Calculated properties

Crystal	Space group	Case	experimental value	Theory	Result
zirconium disulfide	-	sheet, uniaxial Δa/a0 = +1.5%, with a the shortest lattice vector	-	WC	calculated E_gap 1.05 eV
cinnabar mercury telluride	P3121, no. 152	-	HgTe (F-43m): volume = 34.01 Å³/atom (diffraction)	PET-MAD-S 1.6 (machine-learned potential)	volume per atom 33.3 A^3/atom
hexagonal GaInO3	P63/mmc, no. 194	+1.5% strain applied along the [0001] axis	-	SevenNet-0 (machine-learned potential)	energy difference ΔE with respect to the unstrained lattice 1.455 meV per atom; tension-positive uniaxial stress 2.624 GPa
wurtzite gallium arsenide	-	-	-	GFN1-xTB (tight binding)	lowest zone-centre optic mode frequency (negative when imaginary) 47.02 cm-1